Computed values

Cd3Cu2Cl8 (C2/m, No. 12) was studied in a hybrid's calculation of manganese's light (HSE06 ΔSCF on r2SCAN+U's structure, scaled to measurement), where its E_em(Mn²⁺) equals 1.927 eV.